{"formula": "tetragonal SiS2", "sg": "I-42d", "xc": "PBE", "unit-cell edge length a [Å]": 5.642, "c [Å]": 8.715, "theoretical density [g cm⁻³]": 2.208, "average nearest-neighbor distance [Å]": 2.152, "expt.": "a = 5.42, c = 8.718 Å (diffraction); SiS2 (orthorhombic, Ibam): density 2.04 g/cm³"}
{"formula": "NbMoRuCo", "sg": "Pmmm, #47", "case": "biaxially strained by +2.4% in the (001) plane, cell otherwise fixed", "xc": "PBE", "average nearest-neighbor distance [Å]": 2.746, "minimum first-shell coordination distance d_min of Co [Å]": 2.746, "longest Co bond length in the first coordination shell [Å]": 2.819}
{"formula": "Lu3Sc5S", "sg": "P-62m", "xc": "r2SCAN", "heat of formation [eV atom⁻¹]": -0.44}
{"formula": "CrMn2Ni3P3", "sg": "Amm2, #38", "case": "(010) in-plane biaxial strain of -2%", "xc": "PBEsol", "longest Mn bond length in the first coordination shell [Å]": 2.650, "out-of-plane strain ε⊥ for the (010) orientation [%]": 2.545}